Computed values

We ran HSE06 on orthorhombic CdBeSe2 (Pna2_1) and found that its computed Eg is 2.87 eV. We ran r2SCANh on Mg11RuW12O48 (P2) (no spin) and found that its computed Eg is 1.80 eV. We ran G0W0 with spin-orbit coupling on tetragonal Cd3Te2F2 (P4_2/nmc) and found that its computed Eg is 1.11 eV. We ran HSE06 on tetragonal aluminum orthotantalate (I4_1md) and found that its computed Eg is 4.31 eV. We ran HSE06 on monoclinic CdGeAs2N4 (P2_1) and found that its computed Eg is 2.98 eV. When tetragonal Y3InAs3 (P4/nmm) is calculated with r²SCAN, the computed Eg is 0.00 eV. When tetragonal Cd15PbGe8Si8P32 (P-4) is calculated with r2SCANh, the computed Eg is 1.05 eV. When hexagonal Cs2Ni3C14Te4 (P6/m) is calculated with r²SCAN, the computed Eg is 0.00 eV. When monoclinic TlSbO2 (C2/c) is calculated with HSE06, the computed Eg is 1.79 eV. When monoclinic GdO2 (C2/m) is calculated with HSE06, the computed Eg is 5.54 eV. When InSiS3 (P-31m) is calculated with G0W0 with spin-orbit coupling, the computed Eg is 2.30 eV. We ran r²SCAN on CaCu5-type ThNi5 and found that its computed Eg is 0.00 eV. In experiments on it, the band gap is 0 eV (Haucke compound, a metal, no gap). We ran HSE06 on orthorhombic NaLiSn2N2 (Pmc2_1) and found that its computed Eg is 1.70 eV. When orthorhombic tellurium(VI) oxide (Pnma) is calculated with HSE06, the computed Eg is 2.94 eV. Experimentally, TeO3 (VF3-type rhombohedral (phase I, beta-TeO3), R-3c) has a band gap of 3.25 eV (powder). When orthorhombic strontium pyrotantalate (Cmcm) is calculated with DD-RSH-CAM with spin-orbit coupling, the computed Eg is 5.71 eV. In experiments on it, the band gap is 4.6 eV (powder). We ran r²SCAN on orthorhombic HgW4S8 (Amm2) and found that its computed Eg is 0.88 eV. When monoclinic CeGe24Si11O72 (P2) is calculated with HSE06, the computed Eg is 4.22 eV. We ran HSE06 on cubic strontium carbodiimide (Pa-3) and found that its computed Eg is 5.68 eV. When orthorhombic CsBe3Si5P9 (P222_1) is calculated with HSE06, the computed Eg is 0.00 eV. When LiNbO3-type magnesium titanium trioxide is calculated with HSE06, the computed Eg is 5.11 eV. As measured, MgTiO3 (R-3) has a band gap of 3.7 eV (298 K). When triclinic HgC12F23 (P-1) is calculated with HSE06, the computed Eg is 5.20 eV. When trigonal Li3Ag14HBr18 (P31m) is calculated with HSE06, the computed Eg is 2.52 eV. When tetragonal SnPBr (I4_1/a) is calculated with HSE06, the computed Eg is 1.55 eV. When TlY2BiO7 (C2) is calculated with r²SCAN, the computed Eg is 1.32 eV. We ran HSE06 on triclinic Cu2W4O13 (P-1) and found that its computed Eg is 1.58 eV. We ran HSE06 on rhombohedral CdZr3Se3S4 (R-3) and found that its computed Eg is 1.77 eV. We ran HSE06 on orthorhombic disilver sulfide (P2_12_12_1) and found that its computed Eg is 0.75 eV. In the lab, Ag2S (P21/c) shows a band gap of 1.1 eV (approximate). When orthorhombic Hf2Mo2SiO12 (Pbcn) is calculated with HSE06, the computed Eg is 4.29 eV. We ran r2SCANh on triclinic LiZn7V7O24(SO4) (P1) and found that its computed Eg is 3.79 eV. We ran r²SCAN on tetragonal CsAgTe (P4/nmm) and found that its computed Eg is 1.35 eV. When hexagonal HgZn3S4 (P6_3mc) is calculated with HSE06, the computed Eg is 2.45 eV. When trigonal SrSi4O9 (P321) is calculated with HSE06, the computed Eg is 6.62 eV.